First-principles data

Crystal; Symmetry; System; Theory; Remark; Result; expt.
RuSTe; Cm; +2% biaxial strain in the (001) plane; DFT (PBEsol); -; "lattice constant a 19.00 angstrom; unit cell dimension b 3.781 angstrom; c 5.036 angstrom; density ρ 7.181 g/cc; ⟨dNN⟩ 2.418 angstrom; distance from tellurium to the closest atom in its first coordination shell 2.549 angstrom"; -
Ge2Bi2Te5; R3m; +0.5% biaxial strain in the (0001) plane; rev-vdW-DF2; -; "lattice constant a 4.309 angstrom; c 53.73 angstrom; density ρ 6.926 g/cc; ⟨dNN⟩ 2.994 angstrom; distance from tellurium to the closest atom in its first coordination shell 2.854 angstrom; longest Te–neighbour distance in the first coordination sphere 3.292 angstrom"; unstrained Ge2Bi2Te5 (trigonal, P-3m1): density = 7.28 g/cm³ (87 K, calculated from lattice parameters)
VNbN₂; P3m1; -; DFT (r2SCAN); -; "density of electronic states g(E) within roughly 0.2 eV on either side of the Fermi level 0.485 states/eV per atom; Fermi velocity averaged over the Fermi surface 2.799 10⁵ m/s"; -
TiGe₂O₆; C2; -; DFT (PBEsol); -; "distance from titanium to the closest atom in its first coordination shell 1.803 angstrom; longest Ti–neighbour distance in the first coordination sphere 1.808 angstrom"; -
ordered Sc₀.₇₅Al₀.₂₅N; Imm2; -; DFT (PBEsol); -; average volume per atom 12 Å^3/atom; -
W2SnMoSe4Te4; Cm; -; r2SCAN+rVV10; -; density of electronic states g(E) within roughly 0.4 eV on either side of the Fermi level 0.216 states/eV per atom; -
AuAlPCl; R3m; -; rev-vdW-DF2; -; "density of electronic states g(E) within roughly 0.2 eV on either side of the Fermi level 0.255 states/eV per atom; Fermi velocity averaged over the Fermi surface 4.481 10⁵ m/s"; -
Mg₂SnSiO₆; R3; +3.6% uniaxial strain along [0001], other dimensions held; DFT (PBE); -; "⟨dNN⟩ 1.911 angstrom; distance from tin to the closest atom in its first coordination shell 2.053 angstrom; longest Sn–neighbour distance in the first coordination sphere 2.133 angstrom"; -
HfTa₃Si₄; Pmm2; -; DFT (PBE); -; average volume per atom 17 Å^3/atom; -
MgPt₂; Fd3̄m; -; PET-OMAD-S (machine-learned potential); -; "Hill-averaged shear modulus GH 75.25 GPa; polycrystalline Young's modulus (Hill) 197.0 GPa; C11 238.0 GPa; C12 138.8 GPa; C44 99.46 GPa; polycrystalline Poisson's ratio ν (Hill average) 0.309"; -
zinc-blende Si₀.₅Ge₀.₅; -; -; PW91; -; average volume per atom 22 Å^3/atom; -
GeScSb₃S₇; P3m1; -3% uniaxial strain along [0001]; rVV10; -; average volume per atom 23 Å^3/atom; -
stishovite (SiO2); P42/mnm; -; PET-OMat-S (machine-learned potential); -; average volume per atom 8 Å^3/atom; volume = 7.79 Å³/atom (diffraction)
β-Sn₃N₄; P6₃/m; -; DFT (LDA); doubtful: the gap is so narrow that the bands may be inverted; electron band mass 0.10 m0; -
BaMnSb₂; I4/mmm; -1.2% biaxial strain in the (100) plane; DFT (PBEsol); -; "largest on-site spin moment 3.594 μ_B; elastic strain energy 2.017 meV/atom; mean in-plane stress σ∥ (positive = tensile) -0.930 GPa"; BaMnSb2 (I4/mmm): ordered moment = 3.95 μB (for Mn, at 4 K, by neutron diffraction, on a single crystal)
hcp Ti; -; +0.5% biaxial strain in the (0001) plane; MEAM (force field); without LO-TO splitting; highest-frequency Γ mode without LO–TO splitting 256 1/cm; -
SnNbGe₂; P4̄m2; -; DFT (PBEsol); -; formation energy per atom 0.6 eV atom⁻¹; -
HfTaSe₄; C2/m; -2% biaxial strain in the (001) plane; PBE+D3(BJ); -; "longest Hf–neighbour distance in the first coordination sphere 2.652 angstrom; (001) out-of-plane strain 1.201 %"; -
Ru7Rh; Amm2; -; MACE-MPA-0 (machine-learned potential); -; average volume per atom 14 Å^3/atom; -
VW3CN3; P3m1; -; DFT (PBEsol); -; computed bandgap 0.0 eV; -
Ti2CN; P4/mmm; +2% uniaxial strain along [100], other dimensions held; DFT (r2SCAN); -; computed bandgap 0.0 eV; -
Cd₃SeTe₂; P3m1; at 3 GPa; HSE06@PBE; -; computed direct gap Eg,dir 1.160 eV; -
Ti₄CdAlC₂; P6̄m2; -; DFT (PBE); -; formation energy per atom -0.7 eV atom⁻¹; -
MgAl; R3̄m; -; DFT (r2SCAN); doubtful; Fermi velocity averaged over the Fermi surface 12.50 10⁵ m/s; -